First-principles data

GeSb2Te4 (GST-124) (R3m), 2D sheet, 1-layer
functional: optB88-vdW
remark: doubtful
ionisation energy: 5.43 eV

CaZn2Sb2 (P-3m1), In substituting for Zn, 1 in 12
functional: revPBE
D(E) averaged from about 0.4 eV below to about 0.4 eV above EF: 0.131 states/eV per atom

Ni4AuCuSn2 (R-3m), Li(Ni) center (next to 3 Au, 1 Cu, 6 Ni and 4 Sn), 1-in-16 replacement
functional: r2SCAN
remark: doubtful: it includes the strain energy of another functional's geometry
substitution energy: -0.73 eV

Al4P3As (Cm)
functional: PBEsol
volume per atom: 21.0 Å³ per atom

HfO2 (hafnium(IV) oxide), (010) slab, ca. 8 Å thick
functional: PBE
ionisation energy: 3.67 eV

rock-salt lithium chloride
functional: r2SCAN
computed electronic band gap: 7.27 eV
expt.: band gap = 9.5 eV (NaCl structure, approximate value)

NbSSe (Pm), neutral H(i) center, 36-atom cell, μi = μi(pure element)
functional: PBE+D3(BJ)
remark: doubtful: it relaxed to a cell whose proportions differ from the given one's by over 8%
formation energy E_f: -0.60 eV

Heusler Ni2MnSn (Fm-3m), (110) surface, 6.4 Å film
functional: PBE
surface energy per unit area: 1.24 J/m2

NiSi2 (nickel disilicide) (Fm-3m), (111) surface, film thickness 6.3 Å
functional: PBE
average nearest-neighbor distance ⟨dNN⟩: 2.329 Å
slab thickness between the outermost nuclei: 4.439 Å
shortest interatomic distance d_min: 2.328 Å

(001) theta-aluminum(III) oxide surface, film thickness 21.9 Å
functional: PBE0@PBE
computed electronic band gap: 5.37 eV
expt.: bulk Al2O3 (θ, C2/m): band gap = 7.4 eV

KF (Fm-3m), (001) surface, 10.6 Å film
functional: WC
remark: doubtful: it includes the strain energy of another functional's geometry
surface energy per unit area: 0.17 J/m2

(110) B3 aluminium arsenide surface, film thickness 16.2 Å
functional: PBE
ionisation energy: 5.32 eV
expt.: AlAs (F-43m): ionisation energy = 6 eV

Ga5AlP6 (P3m1)
functional: PBEsol
lattice constant a: 3.849 Å
cell parameter along the c axis: 18.84 Å

ordered Ge0.25Si0.75 (P3m1), P(Ge) center (site 3 of 3), 1-in-9 replacement
functional: SCAN
computed largest energy gap near the Fermi level: 0.400 eV
computed energy gap between occupied and unoccupied states: 0.000 eV

(10-10) KTlCl2 surface (P-3m1), film thickness 7.5 Å
functional: HSE06@PBE
ionisation energy: 6.79 eV

LiGaGe (F-43m)
functional: PET-OMat-S (machine-learned potential)
GH: 30.86 GPa
E_Hill: 76.15 GPa
elastic tensor component C11: 78.08 GPa
elastic tensor component C12: 32.44 GPa
elastic tensor component C44: 37.78 GPa
Poisson's ratio (Hill): 0.234

Co, (111) film, about 8 Å thick
functional: PBE+rVV10L
WF: 5.05 eV

InTe (I4/mcm)
functional: PBEsol
lattice constant a: 8.334 Å
cell parameter along the c axis: 7.053 Å
ρ: 6.574 g/cm³
average nearest-neighbor distance ⟨dNN⟩: 3.000 Å
shortest interatomic distance d_min: 2.830 Å
expt.: a = 8.42, c = 7.12 Å (TlSe type (B37)), density = 6.29 g/cm³ (298 K)

TiNbO4 (Cmmm)
functional: SevenNet-l3i5 (machine-learned potential)
volume per atom: 11.5 Å³ per atom

SnGe2SiO8 (C2), Ga substituting for Ge, 1 in 4
functional: PBEsol
substitution energy: 2.18 eV

CdTeMoO6 (P-42_1m), 2D sheet, 1-layer
functional: PET-OMAD-S+D3(BJ) (machine-learned potential)
cleaving energy: 0.74 J/m2

Ni2B (dinickel boride) (I4/mcm), (101) surface, film thickness 8.0 Å
functional: vdW-DF-cx
computed electronic band gap: 0.00 eV
expt.: bulk Ni2B (I4/mcm): band gap = 0 eV (metallic, no gap)

delta-GaSe (P63mc), sheet, 1 layer
functional: PBE+D3(BJ)
cleaving energy: 0.30 J/m2

epsilon-triiron nitride, C(N) center, 1-in-6 replacement
functional: PBE
lattice constant a: 4.657 Å
cell parameter along the c axis: 4.314 Å
average distance from the dopant site to its 6 nearest neighbors: 1.915 Å
change in cell volume per atom: 0.118 %

Ga2Al2Sb3As (Fmm2)
functional: PBE
GH: 31.31 GPa
E_Hill: 77.88 GPa
frequency of the highest optical mode at Γ in the computed cell: 327.0 1/cm
enthalpy of mixing ΔH_mix from the P-4m2 end members GaAlAs2 and GaAlSb2: 14.26 meV/atom

SnGe3S2Te2 (Pm)
functional: PBEsol
conduction-band effective mass: 0.17 m0

alpha-SnSe (Pnma), sheet, 4 layers
functional: HSE06@PBE
computed electronic band gap: 1.10 eV
expt.: SnSe (alpha phase monolayer, staggered black-phosphorus type, Pnma): band gap = 2.12 eV (monolayer, film, 4.2 K, scanning tunneling spectroscopy)

SnGe4CSi14 (P1)
functional: GFN1-xTB (tight binding)
volume per atom: 21.4 Å³ per atom

SnSb (tin antimonide) (P4/mmm), (100) surface, film thickness 15.5 Å
functional: PW91
D(E) averaged from about 0.2 eV below to about 0.2 eV above EF: 0.534 states/eV per atom

(001) TaW2 surface (Fmmm), film thickness 6.7 Å
functional: PBEsol
WF: 4.94 eV

ScGe2SbTe5 (P3m1), neutral Sc(Ge) center (site 2 of 2), 36-atom cell, μi = μi(pure element)
functional: LDA
remark: doubtful: it includes the strain energy of another functional's geometry
formation energy E_f: -1.98 eV

Ge2Sb2Se5 (P-3m1)
functional: HSE06@PBE
computed direct band gap: 0.467 eV